Computed values

PBE+U run on Ba3Ru2CrO9 (P63/mmc) finished: largest spin moment on one atom = 2.800 μB
r²SCAN+rVV10 run on Co3Li4OF8 (Cm, #8) finished: largest spin moment on one atom = 2.626 μB
GGA-PBEsol run on Mn3TeO6 (R-3), +1% uniaxial strain along [11-20] finished: largest spin moment on one atom = 4.432 μB, energy relative to the unstrained cell = 0.404 meV/atom, uniaxial stress, positive in tension = 1.178 GPa
r²SCAN run on MnNiCuO4 (Cmcm, #63) finished: largest spin moment on one atom = 2.730 μB
r²SCAN run on MnI2, sheet (remark: not the ground state) finished: largest spin moment on one atom = 4.483 μB
r²SCAN run on CoSO4 (Cmcm, #63) finished: largest spin moment on one atom = 2.574 μB [measured: ordered moment 3.3 μB (CrVO4 type, for Co)]
GGA-PBEsol run on Ruddlesden–Popper NiK2F4, (001) biaxial strain, ε = +2.4% finished: largest spin moment on one atom = 1.710 μB, energy relative to the unstrained cell = 5.123 meV/atom, mean in-plane stress, positive in tension = 2.424 GPa [measured: unstrained NiK2F4 (NiK2F4 type, I4/mmm): ordered moment 2 μB (for Ni)]
GGA-PBE run on half-Heusler FeVSb, cell parameters taken from NbFeSb finished: largest spin moment on one atom = 0.000 μB
HSE03 run on V3TaO8 (Cmmm, #65) finished: largest spin moment on one atom = 1.127 μB
GGA-PBE run on Ga2Cu9Ni2Sb (Amm2, #38) finished: largest spin moment on one atom = 0.000 μB
vdW-DF2 run on NbW2VS8 (P3m1, #156), (0001) biaxial strain, ε = +0.75% finished: largest spin moment on one atom = 0.859 μB
GGA-PBE run on ReSTe, sheet, cell parameters taken from NbSTe (remark: doubtful) finished: largest spin moment on one atom = 0.127 μB
GGA-PBE run on CrVO4-type PVO4 (remark: not the ground state) finished: largest spin moment on one atom = 1.505 μB [measured: ordered moment 0.8 μB (for V, 2 K, neutron powder diffraction)]
GGA-PBE run on MgCd2MnS4 (Pm), +3.6% shear strain between [100] and [001] finished: largest spin moment on one atom = 4.192 μB
r²SCAN run on NiCuBaF7 (C2, #5) finished: largest spin moment on one atom = 1.670 μB
PBE+U run on Bi2GaGd (I-42d, #122) finished: largest spin moment on one atom = 6.930 μB